Comparing methods with experiment: formation energy

FeUO4 (Pbcn)
- calculated, DFT (r2SCAN): -2.742 eV/atom
- experiment: -1600 kJ/mol, or -2.763 eV/atom (formation enthalpy, powder, oxide melt solution calorimetry)

LiSi (I41/a)
- calculated, the RPA on formation and cohesion (on PBEsol's orbitals): -0.19 eV/atom
- calculated, DFT-PBE: -0.204 eV/atom
- calculated, DFT (r2SCAN): -0.208 eV/atom
- calculated, r2SCAN+rVV10: -0.209 eV/atom
- calculated, DFT-PBEsol: -0.221 eV/atom
- experiment: -37 kJ/mol, or -0.19 eV per atom (formation enthalpy, at 298 K, from hydrogen sorption equilibria)
- experiment: -36.61 kJ/mol, or -0.1897 eV/atom (formation enthalpy, powder, 298 K)

BaCl2·H2O (Pnma)
- calculated, DFT (r2SCAN): -2.005 eV/atom
- experiment: -278.4 kcal/mol for BaCl2(H2O), or -2.012 eV/atom (formation enthalpy, 298 K)
- experiment: -1164 kJ/mol for BaCl2(H2O), or -2.011 eV/atom (formation enthalpy, 298 K)

C4H10N2O4 (P21/c)
- calculated, r2SCAN+D3(BJ): -0.654 eV/atom
- calculated, HSE06+D3(BJ): -0.647 eV/atom
- calculated, rVV10: -0.66 eV/atom
- experiment: -528.4 kJ/mol for C2H5NO2, or -0.5476 eV/atom (formation enthalpy, 298.15 K, Active Thermochemical Tables evaluation)